Calculated properties

At the MACE-MPA-0 (machine-learned potential) level, zinc-blende AlP (space group F-43m) (+2% isotropic strain within the (001) plane) shows an energy difference ΔE with respect to the unstrained lattice of 5.757 meV per atom and a ⟨σ∥⟩ (tension positive) of 2.208 GPa. According to MACE-MPA-0 (machine-learned potential), D022 VAl3 (space group I4/mmm) (-2.4% [110] uniaxial strain, lateral dimensions fixed) has an energy difference ΔE with respect to the unstrained lattice of 7.988 meV per atom and a stress along the uniaxial loading direction (positive for tension) of -7.806 GPa. At the PBEsol level, zinc-blende ZnS (space group F-43m) (-1.5% isotropic strain within the (001) plane) shows a calculated Eg^dir of 2.102 eV. Measurements on unstrained ZnS (sphalerite, F-43m) find a band gap of 3.6 eV (at Γ). At the r2SCAN level, ordered W0.5Mo2.5Pt (space group P-4m2) shows a density ρ of 14.11 g/cc, a nearest-neighbor distance averaged over all atoms of 2.564 Å, an a-axis lattice constant of 4.977 Å, a cell parameter along the c axis of 5.008 Å and a W-site bond length averaged over the 14 nearest neighbours of 2.897 Å. At the RPBE level, InP (+0.75% isotropic strain within the (001) plane) shows an average electron effective mass of 0.03 m_e. Experiment gives unstrained InP (F-43m) an electron mass of 0.077 m_e (conductivity). According to PET-OMAD-S (machine-learned potential), rutile GeO2 (space group P4_2/mnm) (+0.5% isotropic strain within the (001) plane) has an atomic volume of 9.5 Å3/atom. Experimentally, unstrained GeO2 (P42/mnm) has a volume of 9.20 Å³/atom (diffraction). According to PBEsol, CaScSiH (space group P-6m2) (remark: without LO-TO splitting) has a highest Γ-point phonon frequency of 1115 cm⁻¹. According to PBEsol, In (space group R-3m) (remark: without LO-TO splitting) has a highest Γ-point phonon frequency of 184 cm⁻¹. According to PBEsol, InB3N4 (space group P-43m) has a bulk elastic modulus of 277 GPa. At the LDA level, HfNbC2 (space group P-3m1) (remark: doubtful: it includes the strain energy of another functional's geometry) shows an enthalpy of formation of -0.37 eV/atom. At the PBEsol level, CuAl5 (space group P2/m) shows a wavenumber of the lowest-lying optical phonon at the Brillouin zone centre (negative if imaginary) of 70.41 cm⁻¹. At the PET-OMAD-S (machine-learned potential) level, delafossite CuGaO2 (at p = 2.5 GPa) shows an atomic volume of 10.7 Å3/atom. Measurements on CuGaO2 (R-3m) at ambient pressure find a volume of 11.32 Å³/atom (diffraction).